First-principles data

At the PBE level, TaNbTe8 [P422] shows a computed bandgap of 0.00 eV.
According to MACE-MPA-0 (machine-learned potential), Ni3CuAl4 [Cmmm] has a volume per atom of 12.2 A^3/atom.
At the PBEsol level, PbSrSn2O6 [P4/mmm] shows a lattice parameter a of 4.070 Å, a c-axis length of 8.139 Å, a D_calc of 7.738 g/cm³, an avg. NN distance rNN of 2.200 Å and a Pb–neighbour distance averaged over the 12 closest atoms of 2.895 Å.
According to LDA, N_C (next to 4 Mo) in MoSiC2 [P3m1] (1 out of 16) has a substitution energy of -2.17 eV.
According to PW91, WMoN2 [P63/mmc] has a density of states within about 0.4 eV of the Fermi energy of 0.380 states/eV per atom.
According to LDA, β-NiAl has a volume per atom of 11.2 A^3/atom. As measured, NiAl (Pm-3m) has a volume of 11.96 Å³/atom (diffraction).
According to LDA, the (100) InGaSTe surface [Pmn21] (4.1 Å thin film) has an E_vac − E_VBM of 5.48 eV.
According to LDA, the (11-20) ScInO3 surface [R3c] (10.7 Å thin film) has a computed bandgap of 2.35 eV.
According to r2SCAN, Sn substituting for B (3-fold site) in α-BiB3O6 [C2] (1 in 12) (remark: doubtful) has a largest local spin magnetic moment μ_spin of 0.086 μ_B.
At the PBEsol level, Ru_Fe (site 2 of 3) in Fe6Co2PtNi3 [Amm2] (16.7% Ru substitution) shows a lattice parameter a of 3.564 Å, a lattice constant b of 5.049 Å, a c-axis length of 15.13 Å, an average bond length at the dopant site (12 nearest neighbors) of 2.543 Å and a ΔV/V (per-atom volumes) of 1.067 %.
At the PET-OMAD-S+D3(BJ) (machine-learned potential) level, the (010) Zn5S3SeTe surface [Imm2] (3.9 Å thin film) shows a surface energy σ of 0.59 J/m2.
According to r2SCAN, NiTiO3 [R3c] (remark: not the ground state) has a magnetic moment of 0.40 Bohr magnetons per atom. When NiTiO3 (R-3) is measured, the saturation moment per atom is 0.446 μB (in a saturating field, 1.5 K, pulsed-field magnetisation).
According to MACE-MPA-0 (machine-learned potential), TiGaSb [Fdd2] has a bulk elastic modulus of 88 GPa.
At the PBEsol level, Sn3SiGe2C6 [Cm] shows a computed bandgap of 1.07 eV.
At the rVV10 level, neutral H_i in NbMoTe4 [P-6m2] (periodic cell with 24 atoms) shows a density of states within about 0.4 eV of the Fermi energy of 0.341 states/eV per atom.
According to PBE, a neutral Ga vacancy in GaP [I-4m2] (under +1.2% of biaxial strain in the (001) plane, 32-atom cell, P-rich) has a formation energy E_f of 3.55 eV.
At the PBEsol level, neutral Vac_N (site 1 of 3) in Ga5AlN5P [R3] (periodic cell with 24 atoms) shows an average outward displacement of the defect's nearest neighbors of -0.003 Å and a largest displacement of a host atom of 0.352 Å.
At the vdW-DF level, BaPbTiSnO6 [Imm2] (remark: doubtful) shows a me* of 1.43 m₀.
According to HSE06, the (11-20) Al2O3 surface [R3m] (6.0 Å thin film) has a computed Eg^dir of 5.783 eV. In the lab, bulk Al2O3 (α, R-3c) shows a band gap of 8.8 eV (direct).
According to PBEsol, neutral Vac_Ir in rutile-type IrO2 (24-atom host supercell, Ir-rich regime) has a formation energy E_f of 2.93 eV.
According to PBEsol, the (10-10) MgZnO2 surface [R-3m] (3.5 Å thin film) has an avg. NN distance rNN of 1.977 Å, a slab thickness d between the centres of the outermost atoms of 2.307 Å and a shortest interatomic distance d_min of 1.961 Å.
At the PBE+D3(BJ) level, BiSbSTe2 [Cm] shows a lattice parameter a of 7.264 Å, a lattice constant b of 4.195 Å, a c-axis length of 9.976 Å, a D_calc of 6.959 g/cm³, an avg. NN distance rNN of 2.964 Å and a S–neighbour distance averaged over the 6 closest atoms of 2.945 Å.
At the PET-OMat-S (machine-learned potential) level, Hf3Ti3Cr2N8 [Immm] shows a S-wave velocity of the polycrystalline material of 3.763 km/s and a Debye temperature from elastic constants of 572.7 K.
According to r2SCAN, Zr5ScGaTe2 [Amm2] has a density of states within about 0.4 eV of the Fermi energy of 0.462 states/eV per atom and a Sc6GaTe2–Zr6GaTe2 mixing energy (P-62m endmembers as reference) of -21.71 meV/atom.
At the PBE level, the (001) surface of Pd [Fm-3m] (9.8 Å film) shows a surface energy σ of 1.55 J/m2. In experiments on Pd (fcc, Fm-3m), the mean surface energy is 2.1 J/m².
According to PBE, Mn substituting for W in WMoGe2Si2 [P4mm] (1 in 4) has a lattice parameter a of 3.268 Å, a c-axis length of 8.059 Å, an average bond length at the dopant site (10 nearest neighbors) of 2.647 Å and a ΔV/V (per-atom volumes) of -1.167 %.
At the PBE level, neutral Vac_Sc in ScCu2AlO4 [P-3m1] (32 atoms per supercell, pure elements as reference) shows a formation energy E_f of 10.24 eV.
According to PBE, the (001) B1 ScSb surface (5.9 Å thin film) has a surface energy σ of 0.51 J/m2.
At the r2SCAN+SOC level, the (10-10) surface of Hf2ZrC3 [P-3m1] (11.3 Å film) shows a density of states within about 0.2 eV of the Fermi energy of 0.448 states/eV per atom.
At the LDA level, the (11-20) Hg2AsI surface [R3m] (6.7 Å thin film) shows a CBM depth below vacuum of 4.17 eV.
At the PET-OMat-S (machine-learned potential) level, In2Al3Ga3As8 [C2] shows a bulk elastic modulus of 59 GPa.
At the PBEsol level, Zr2SnGeO8 [I-42m] (remark: doubtful: it includes the strain energy of another functional's geometry) shows a formation enthalpy of -2.58 eV per atom.